crystal	symmetry	system	theory	remark	result	experimental value
trigonal In2BSb3	#164	+2% biaxial strain in the (11-20) plane, other dimensions held	r2SCAN	doubtful	energy relative to the unstrained cell 5.650 meV/atom	-
hexagonal NaSb3O9	#191	+2% biaxial strain in the (0001) plane, other dimensions held	PBE	doubtful	density of states within about 0.4 eV of the Fermi level 0.537 states/eV per atom; energy relative to the unstrained cell 11.89 meV/atom	-
AlB7N8	Pmm2	-	r²SCAN+D3(BJ)	-	calculated smallest direct gap 3.427 eV	-
Ti2VTa2C5	R-3m	-	PET-MAD-S 1.6 (machine-learned potential)	-	elastic constant C44 198.8 GPa; Poisson's ratio (Hill average) 0.225; longitudinal speed of sound in a polycrystal 7.004 km/s; transverse speed of sound in a polycrystal 4.171 km/s; elastic Debye temperature 631.5 K	-
cubic ZrO2	Fm-3m	at 3 GPa	GW (G0W0 from PBE)	-	calculated smallest direct gap 5.142 eV	ZrO2 (monoclinic, P21/c) at ambient pressure: smallest direct gap = 5.3 eV (electron energy loss spectroscopy)
tetragonal Pb2HfRuO6	#107	-	MACE-MPA-0 (machine-learned potential)	-	volume 14 Å³ per atom	-
hexagonal diamond Si	-	+3% biaxial strain in the (0001) plane	PBEsol	-	volume 21 Å³ per atom	unstrained Si (Fd-3m): volume = 20.02 Å³/atom (298 K, diffraction)
tetragonal LaGaO3	#140	-	PBE	-	volume 12 Å³ per atom	LaGaO3 (Pnma): volume = 11.78 Å³/atom (diffraction)
Mg3ZnO4	R-3m	-	rigid-ion Morse (force field)	-	lowest optical phonon at the zone centre (negative if imaginary) 131.7 cm⁻¹	-
tetragonal CrNbO4	#119	+1% biaxial strain in the (110) plane	PBEsol	-	net magnetic moment 0.5 μB per atom	-
phenacite-type Ge3N4	-	+2.4% biaxial strain in the (0001) plane	PBE	-	energy relative to the unstrained cell 16.94 meV/atom; mean in-plane stress, positive in tension 8.494 GPa	-
rhombohedral Zn2HfSnO6	#146	-	PBEsol	without LO-TO splitting	highest zone-center phonon frequency 720 cm⁻¹	-